Computed values

| formula | symmetry | case | method | remark | result | measured |
|---|---|---|---|---|---|---|
| ZrMoCN | P3m1 | - | SevenNet-l3i5 (machine-learned potential) | - | average volume per atom 11.9 Å³/atom | - |
| ReSSe | - | 2D slab | r2SCAN+rVV10 | - | density of states N(E) averaged over approximately E$_{F}$ ± 0.2 eV 0.819 states/eV per atom; average in-plane Young's modulus of the sheet 76.73 N/m | - |
| NbW$_{6}$MoPt$_{4}$ intermetallic | Pm | biaxial ε$_{∥}$ = +2%, (010) plane | DFT-PBEsol | - | density of states N(E) averaged over approximately E$_{F}$ ± 0.4 eV 0.713 states/eV per atom; E$_{strain}$ 18.57 meV/atom; half-trace of the in-plane stress tensor (compression negative) 9.194 GPa | - |
| LiBeP | P4/nmm | on the lattice of LiBeAs | WC | doubtful | VRH shear modulus G 34.81 GPa; polycrystalline Young's modulus (Hill) 81.73 GPa; C$_{11}$ 124.4 GPa; C$_{12}$ 4.92 GPa; C$_{13}$ 11.21 GPa; C$_{33}$ 78.97 GPa | - |
| In$_{2}$GaAlP$_{4}$ (indium gallium aluminum phosphide) | Cm | biaxial ε$_{∥}$ = -3%, (001) plane | DFT-PBEsol | doubtful | static dielectric constant 12.6 | - |
| InVTe4 | P21/m | spins ferromagnetic | LAK | doubtful: it includes the strain energy of another functional's geometry | ΔE$_{f}$ -0.14 eV atom⁻¹ | - |
| BaNaAgSnSe$_{4}$ | C2 | at a pressure of 1 GPa | r2SCAN+D3(BJ) | - | theoretical E$_{g}$ 1.21 eV | - |
| Cu$_{2}$InGaO$_{4}$ (copper indium gallium oxide) | P$\bar{3}$m1 | biaxial ε$_{∥}$ = +2.4%, (10$\bar{1}$0) plane | DFT-PBE | - | minimum optical phonon frequency ω$_{min}$ at the Γ point (imaginary modes negative) 48.82 1/cm | - |
| PbSiCSn | Pmm2 | - | MS2 | - | density of states N(E) averaged over approximately E$_{F}$ ± 0.2 eV 0.262 states/eV per atom; Fermi velocity averaged over the Fermi surface 8.606 10⁵ m/s | - |
| MnP-type FeP | - | biaxial ε$_{∥}$ = +2%, (010) plane | WC | - | largest on-site spin moment 0.577 μB | unstrained FeP (MnP-type orthorhombic, helimagnetic, Pnma): ordered moment = 0.46 μB (for Fe, neutron diffraction) |
| ZrMoS$_{4}$ (zirconium molybdenum sulfide) | Cm | - | r2SCAN+D3(BJ) | - | density of states N(E) averaged over approximately E$_{F}$ ± 0.2 eV 0.536 states/eV per atom | - |
| TiNbO$_{4}$ (titanium niobium oxide) | Cmmm | - | DFT-PBEsol | - | average volume per atom 11.0 Å³/atom | - |
| GaBSb$_{2}$ | P3m1 | - | DFT-PBEsol | - | average volume per atom 22.7 Å³/atom | - |
| h-BN | P63/mmc | -0.75% biaxial strain in the (0001) plane | DFT (LDA) | - | average volume per atom 8.6 Å³/atom | unstrained BN (P63/mmc): volume = 9.04 Å³/atom (diffraction) |
| HfZrSe$_{4}$ (hafnium zirconium selenide) | - | 2D slab, biaxial strain ε$_{∥}$ = +1% | DFT-PBE | doubtful | average electron effective mass 0.32 m_0 | - |
| SnSi$_{3}$O$_{8}$ | Cmmm | at the lattice parameters of SnGe$_{3}$O$_{8}$ | DFT-PBE | - | average electron effective mass 0.23 m_0 | - |
| ZnCo$_{3}$C (zinc cobalt carbide) | Pm$\bar{3}$m | - | DFT-PBE | - | ρ 8.162 g/cc; average nearest-neighbor distance 2.017 Å; a 3.726 Å; mean distance between the zinc site and the 12 closest atoms 2.634 Å | - |
| Tl$_{2}$Ga$_{2}$SeTe$_{3}$ | Fmm2 | uniaxial strain ε = +0.75% along [100] | HSE06@PBE | doubtful: the k-points may have missed a band edge, or a crossing of bands | theoretical E$_{g}$ 0.63 eV | - |
| MnAs$_{2}$FeO$_{6}$ | R3m | - | SevenNet-l3i5 (machine-learned potential) | - | average volume per atom 13.5 Å³/atom | - |
| Ga$_{2}$AlN$_{3}$ (gallium aluminum nitride) | P3m1 | - | DFT-PBE | - | incompressibility 179 GPa | - |
| EuGe2-type CaSi$_{2}$ | - | biaxial ε$_{∥}$ = -2.25%, (11$\bar{2}$0) plane | MACE-MPA-0 (machine-learned potential) | without LO-TO splitting | highest phonon wavenumber at q = 0 (without LO–TO splitting) 415 1/cm | unstrained CaSi2 (layered Zintl phase, R-3m): highest zone-centre phonon = 415 cm⁻¹ (powder, Raman spectroscopy) |
| Ba2SiN2Cl2 | C2/m | - | DFT-HSE06 | - | theoretical E$_{g}$ 3.87 eV | - |
| cubic SrHfO$_{3}$ | - | - | DFT-PBEsol | - | average volume per atom 13.7 Å³/atom | - |
| CaLa$_{2}$TiO$_{6}$ (calcium lanthanum titanium oxide) | P2$_{1}$/c | +1.5% axial strain along [010] at fixed cross-section | DFT-PBEsol | - | E$_{strain}$ 1.862 meV/atom; σ$_{uniaxial}$ (tensile > 0) 3.341 GPa | - |